demicheleite-(Cl) (BiSCl) | PBEsol | calculated VBM–CBM gap: 1.74 eV; vs experiment: band gap = 1.9 eV (powder)